How well do first-principles methods describe Li2AlB5O10 (P21/c)?

Volume. Experiment gives 10.29 Å³/atom (295 K, diffraction). Calculations give 10.32 Å³/atom with r²SCAN.